{"compound": "CdGa2SnO6", "space_group": "P-3m1", "system": "(0001) plane strained biaxially by +1%", "method": "CHGNet 0.3.0+D3(BJ) (machine-learned potential)", "volume [Å³ per atom]": 12.3}
{"compound": "CsCu2Br3", "space_group": "Cmcm", "system": "-0.5% uniaxial strain along [010]", "method": "PET-OMAD-S (machine-learned potential)", "volume [Å³ per atom]": 27.8, "experiment": "unstrained CsCu2Br3 (Cmcm): volume = 29.52 Å³/atom (diffraction)"}
{"compound": "Ge3Si3N8", "space_group": "Pm", "system": "-0.75% biaxial strain in the (001) plane", "method": "DFT-PBEsol", "E_strained − E_unstrained [meV per atom]": 1.648, "average in-plane stress (tensile positive) [GPa]": -2.987}
{"compound": "Cs4GaVAs4", "space_group": "I222", "system": "-1.2% biaxial strain in the (010) plane", "method": "DFT (LDA)", "net magnetic moment μ [μ_B/atom]": 0.01}
{"compound": "WMn2Al", "space_group": "Fm-3m", "method": "DFT-PBE", "near-Fermi-level density of states (DOS, window half-width ≈ 0.2 eV) [states/eV per atom]": 0.741, "average vF [10⁵ m/s]": 2.314, "spin polarization near the Fermi level [%]": -77.09, "largest local spin magnetic moment μ_spin [μB]": 0.613}
{"compound": "hexagonal tantalum disilicide", "method": "PET-OMAD-S (machine-learned potential)", "Voigt–Reuss–Hill shear modulus [GPa]": 127.2, "VRH Young's modulus [GPa]": 308.6, "energy difference ΔE with respect to the P6422 phase [meV per atom]": -0.44, "polycrystalline Poisson's ratio ν (Hill average)": 0.213, "polycrystalline longitudinal sound velocity [km/s]": 6.167, "aggregate shear-wave velocity VS [km/s]": 3.724, "experiment": "shear modulus = 151 GPa (295 K, resonant ultrasound spectroscopy), Young's modulus = 337 GPa (293 K), Poisson's ratio = 0.19 (295 K, resonant ultrasound spectroscopy)"}
{"compound": "Ba2RuNbO6", "space_group": "P4/mmm", "system": "+2% uniaxial deformation along [110]", "method": "DFT (LDA)", "net magnetic moment μ [μ_B/atom]": 0.06}
{"compound": "LiZr3Se6", "space_group": "P-3m1", "method": "PBE+D3(BJ)", "calculated density [g/cm3]": 5.655, "average nearest-neighbor distance [Å]": 2.669, "unit-cell parameter a [Å]": 3.709, "lattice constant c [Å]": 18.59, "average of the 6 shortest interatomic distances from the Zr site [Å]": 2.696}
{"compound": "CrTiCN", "space_group": "R3m", "system": "(0001) plane strained biaxially by +1%", "method": "DFT-PBEsol", "remark": "not the ground state", "unit-cell parameter a [Å]": 2.989, "lattice constant c [Å]": 14.08, "calculated density [g/cm3]": 5.757, "average nearest-neighbor distance [Å]": 2.057, "smallest first-neighbour distance of nitrogen [Å]": 2.091, "largest N–ligand distance in the first coordination shell [Å]": 2.105}
{"compound": "BiNb2SbS4", "space_group": "P-3m1", "system": "-0.5% biaxial strain in the (0001) plane", "method": "DFT-PBE", "theoretical band gap Eg [eV]": 0.00}
{"compound": "InGaAlP3", "space_group": "P3m1", "method": "PET-OMat-S (machine-learned potential)", "elastic tensor component C44 [GPa]": 35.46, "polycrystalline Poisson's ratio ν (Hill average)": 0.262, "Vickers hardness predicted by an empirical model [GPa]": 6.055, "polycrystalline longitudinal sound velocity [km/s]": 5.784, "aggregate shear-wave velocity VS [km/s]": 3.283, "ΘD (elastic) [K]": 384.1}
{"compound": "MgCdTe2", "space_group": "P3m1", "system": "external pressure of 2 GPa", "method": "DFT-PBEsol", "effective mass of electrons [m₀]": 0.12}